Simulation summary

[DFT (PBEsol)] Sn2BiSbSe5 in No. 8: mean atomic volume = 28.0 Å^3/atom
[DFT (PBEsol)] BaAl2Si2 in No. 139, (101) surface, 16.0 Å film: calculated bandgap energy = 0.00 eV
[DFT (r2SCAN)] SrPSe3 in No. 14, (110) surface, 9.2 Å film: electron affinity χ = 4.83 eV
[hybrid DFT (HSE06)] Zr3GeO8 in I-42m, Rh substituting for Zr (8-fold site), 1 in 6 (remark: doubtful: it includes the strain energy of another functional's geometry): substitutional energy = 11.54 eV
[r²SCAN+D3(BJ)] Pt3TaTeSe7 in No. 6, free-standing 2D crystal, 1 layer: formation energy per atom = -0.40 eV/atom
[r²SCAN+SOC] IrIn6 in P4/mmm, Mg substituting for In (site 1 of 3), 1 in 24: density of states within about 0.4 eV of the Fermi energy = 0.408 states/eV per atom
[HSE12] Ag2Cu3, thin film exposing the (101) face, about 8 Å thick, with Ti for the outermost Ag: density of states within about 0.2 eV of the Fermi energy = 0.285 states/eV per atom, spin polarization around the Fermi energy = 0.93 %, largest atomic spin magnetic moment = 1.663 μB
[hybrid DFT (HSE06)] SrGaAlSe4 in No. 125: mean atomic volume = 27.2 Å^3/atom
[hybrid DFT (HSE06)] Pd5AuAs in No. 123, Zn_Pd (11-fold site), 1 in 20: density of states within about 0.4 eV of the Fermi energy = 0.345 states/eV per atom
[hybrid DFT (HSE06)] scheelite-type YVO4, Ni_V, 25% Ni: lattice parameter a = 5.033 Å, c-axis lattice parameter = 11.26 Å
[r²SCAN+D3(BJ)] cubic perovskite BaMoO3 in Pm-3m, Se substituting for Mo, 1 in 8: density of states within about 0.4 eV of the Fermi energy = 0.359 states/eV per atom
[hybrid DFT (HSE06)] CsCl-type FeAl: density of states within about 0.4 eV of the Fermi energy = 0.752 states/eV per atom, spin polarization around the Fermi energy = -83.28 %, largest atomic spin magnetic moment = 0.984 μB; vs experimental value: ordered moment = 0 μB (for Fe)
[mTASK] Zn2Cd3HgS4Se2 in No. 1: effective mass of electrons = 0.20 m_e
[HISS] YCo2Si2 in No. 139, (100) surface, 11.5 Å film: calculated bandgap energy = 0.00 eV
[SevenNet-l3i5 (machine-learned potential)] AgAlSnSe4 in No. 74, P_Se (next to 1 Ag, 2 Al and 1 Sn), 1 in 16: substitutional energy = 1.13 eV
[r²SCAN+D3(BJ)] HfNb2Te6 in No. 12, free-standing 2D crystal, 2 layers: cleaving energy = 0.20 J/m^2